First-principles data

## EuOI (P4/nmm)
r2SCAN+rVV10 results
volume: 24.5 Å³/atom
experiment: volume = 24.41 Å³/atom (diffraction)

## trivanadium pentoxide (P-1)
r2SCAN+U results
volume: 10.3 Å³/atom
experiment: V3O5 (C2/c): volume = 10.17 Å³/atom (diffraction)

## Zn0.857Sn0.143Se (F-43m), random alloy
r²SCAN results
remark: The cell didn't keep the structure that is given, since its atoms moved up to 1.5 Å from their sites, so its values are those of a distorted form
volume: 24.0 Å³/atom

## ZnSe0.255S0.745 (F-43m), random alloy
r²SCAN results
volume: 20.3 Å³/atom

## AuBrGaI3 (P1)
r2SCAN+rVV10 results
volume: 37.2 Å³/atom

## TaSiAs (P4/nmm)
r²SCAN results
volume: 16.1 Å³/atom
experiment: volume = 16.03 Å³/atom (diffraction)

## Cu4S4Ti (I-42m)
r²SCAN results
volume: 17.2 Å³/atom

## niobium gallium carbide MAX phase
r²SCAN results
volume: 14.4 Å³/atom

## AuAlS2 (Pccm)
r2SCAN+rVV10 results
volume: 22.1 Å³/atom

## Ag2SSe2Sn (Cmc21)
r2SCAN+rVV10 results
volume: 26.0 Å³/atom

## BaCo0.5Mg0.5F4 (P1), random alloy
r2SCAN+U results
volume: 14.7 Å³/atom

## ordered BaGa0.5Al0.5 (R3m)
r2SCAN+rVV10 results
volume: 39.8 Å³/atom

## ordered MgSn0.5Ge0.5N2 (Pmn21)
r²SCAN results
volume: 12.7 Å³/atom

## GeSe4Ti (Cmc21)
r2SCAN+rVV10 results
volume: 22.9 Å³/atom

## MgO (Fm-3m)
r²SCAN results
volume: 9.3 Å³/atom
experiment: volume = 9.34 Å³/atom (diffraction)

## PdSn4 (Ccce)
r²SCAN results
volume: 24.1 Å³/atom
experiment: volume = 23.55 Å³/atom (diffraction)